DFT results

With SevenNet-0 (machine-learned potential), we obtain for TaMo6 (I4/mmm) a G_VRH of 28.82 GPa, an aggregate Young's modulus Y (VRH) of 82.50 GPa, a C11 of 267.2 GPa, a C12 of 180.5 GPa, a C13 of 168.8 GPa and a C33 of 237.4 GPa.

With LDA, we obtain for a (110)-oriented surface of tetragonal Al2CO (I-42d, No. 122) (film thickness 7.8 Å) (remark: doubtful: it includes the strain energy of another functional's geometry) a surface formation energy of 2.3 J/m2.

With PBEsol, we obtain for the (001) surface of Te (Pm-3m) (9.7 Å film) a surface formation energy of 0.2 J/m2.

Calculations on a 2D form of monoclinic Ga2Te5 (C2/m, No. 12) (2-layer-thick film) with HISS yield a calculated bandgap of 1.3 eV. When Ga2Te5 (I4/m) is measured, the smallest direct gap is 1.36 eV (film, optical absorption corrected for scattering).

With SevenNet-0 (machine-learned potential), we obtain for orthorhombic NaLuRhSb (Imm2, No. 44) a cell volume per atom of 20 Å^3/atom.

Calculations on a neutral Nb vacancy (next to 1 C and 5 N) in Ti5Nb3C2N6 (Pm) (32-atom cell) with PBEsol+DMFT yield a largest lasting magnetic moment of any d shell in the paramagnetic regime of 0.126 Bohr magnetons and a largest instantaneous d-electron local moment of 1.633 Bohr magnetons.

With r2SCAN, we obtain for tetragonal YPt2Cu (I4/mmm, No. 139) a near-Fermi-level density of states (DOS, window half-width ≈ 0.4 eV) of 0.319 states/eV per atom.

With HSE06, we obtain for Ag-site Cd (next to 9 Ag and 5 Sc) in tetragonal Sc2Ag3 (I4/mmm, No. 139) (1/15 substitution) a near-Fermi-level density of states (DOS, window half-width ≈ 0.4 eV) of 0.485 states/eV per atom.

With rVV10, we obtain for monoclinic PdSnSe4 (C2/m, No. 12) a cell volume per atom of 24 Å^3/atom.

With r2SCAN-L, we obtain for cubic Ba2CrNbO6 (Fm-3m, No. 225) (remark: not the ground state) a largest single-site spin moment (m_max) of 2.684 Bohr magnetons.

Calculations on RuCo4Ni3 (Pmm2) with PET-OMat-S (machine-learned potential) yield a K_0 of 171 GPa.

Calculations on a (110)-oriented surface of tetragonal Zr2Pt2GaBi (I-42d, No. 122) (film thickness 4.5 Å) with LDA (remark: doubtful: it includes the strain energy of another functional's geometry) yield a surface formation energy of 1.7 J/m2.

Calculations on a (111)-oriented surface of cubic Nb2Ru6B (Fm-3m, No. 225) (film thickness 13.6 Å) with r2SCAN+D3(BJ)-ATM yield an electron work function of 5.0 eV.

Calculations on Mg2Cd4TeSe5 (P1) with PBEsol yield a CBM effective mass of 0.11 m0.

Calculations on a (110)-oriented surface of cubic K2NaIrH6 (Fm-3m, No. 225) (film thickness 8.5 Å) with r2SCAN+SOC yield an EA of 2.1 eV.

With r2SCAN+D3(BJ), we obtain for Pt-site Sn in rhombohedral PtTe (R-3m, No. 166) (1/14 substitution) a lattice parameter along the a axis of 3.992 Å, a c of 20.11 Å, an avg. dopant–NN distance (6 neighbors) of 2.827 Å and a per-atom volume change ΔV/V_0 of 1.416 %.

Calculations on Zn-site Hg in tetragonal CdZnSi2As4 (I-4, No. 82) (1/8 substitution) with PET-OMat-S (machine-learned potential) yield a ΔE_sub of 0.8 eV.

Calculations on SbAsS3 (Pnma) with LDA yield a calculated largest eigenvalue gap in the neighborhood of the Fermi level of 1.198 eV and a calculated energy gap between occupied and unoccupied states of 1.198 eV. Experiment gives SbAsS3 (amorphous) an optical gap of 1.93 eV (film, 298 K, indirect allowed Tauc fit, as-prepared, optical transmission).

Calculations on tetragonal WMoSi2 (P4mm, No. 99) with HSE06 yield a near-Fermi-level density of states (DOS, window half-width ≈ 0.2 eV) of 0.256 states/eV per atom and a mean Fermi velocity ⟨v_F⟩ of 4.659 10⁵ m/s.

With r2SCAN, we obtain for a (101)-oriented surface of tetragonal Ni2AuSn (I4/mmm, No. 139) (film thickness 13.2 Å) an average nearest-neighbor distance ⟨d_NN⟩ of 2.627 Å, a geometric slab thickness excluding atomic radii of 11.51 Å and a separation of the closest pair of atoms of 2.549 Å.

Calculations on a neutral Se-on-S antisite defect in orthorhombic Pb2CdSSe2 (Imm2, No. 44) (30-atom supercell, referenced to the pure elements) with r2SCAN yield a formation energy E_f of 0.0 eV.

Calculations on the (001) surface of Zr3Au2Zn4 (C2/m) (21.0 Å film) with r2SCAN+SOC yield a near-Fermi-level density of states (DOS, window half-width ≈ 0.2 eV) of 0.666 states/eV per atom.

With HSE06, we obtain for a neutral Te monovacancy (site 1 of 2) in tetragonal La4InTe3 (I4/mmm, No. 139) (32-atom simulation cell) a near-Fermi-level density of states (DOS, window half-width ≈ 0.4 eV) of 0.414 states/eV per atom.

With vdW-DF-C09, we obtain for Fe-site Ru in rhombohedral Zr2Nb3Fe (R-3m, No. 166) (1/4 substitution) (remark: doubtful: it includes the strain energy of another functional's geometry) a ΔE_sub of -0.8 eV.

With PBEsol, we obtain for a (001)-oriented surface of monoclinic Pb2SeO4F2 (C2/c, No. 15) (film thickness 8.3 Å) a surface formation energy of 0.3 J/m2.

Calculations on Ca2Cu3Al (P63/mmc) with HSEsol yield a near-Fermi-level density of states (DOS, window half-width ≈ 0.4 eV) of 0.372 states/eV per atom.

With HSE06, we obtain for a (110)-oriented surface of orthorhombic Zr2Co2Sn (Cmmm, No. 65) (film thickness 14.9 Å) a calculated bandgap of 0.0 eV.

With HSE06, we obtain for Ge-site Sb in hexagonal Ni5Ge3 (P63/mcm, No. 193) (1/12 substitution) a near-Fermi-level density of states (DOS, window half-width ≈ 0.4 eV) of 0.253 states/eV per atom.

Calculations on Cd3Hg2S4Se (I-4m2) with HISS yield a calculated E_g (direct) of 1.384 eV and a harmonic average of the effective mass of holes over crystal directions of 0.353 m0.

With HSE06, we obtain for trigonal Ti6NO2 (P-31m, No. 162) (remark: doubtful: it includes the strain energy of another functional's geometry) a formation energy from the elements of -1.7 eV/atom.

With optB88-vdW, we obtain for a (110) thin film of CaMgYZn (roughly 10 Å in thickness, outermost Ca sites occupied by Sc) (remark: doubtful) a near-Fermi-level density of states (DOS, window half-width ≈ 0.2 eV) of 1.139 states/eV per atom.

Calculations on a (010)-oriented surface of orthorhombic Sc4HfN5 (Immm, No. 71) (film thickness 8.9 Å) with GAM (remark: doubtful: it includes the strain energy of another functional's geometry) yield a surface formation energy of 1.1 J/m2.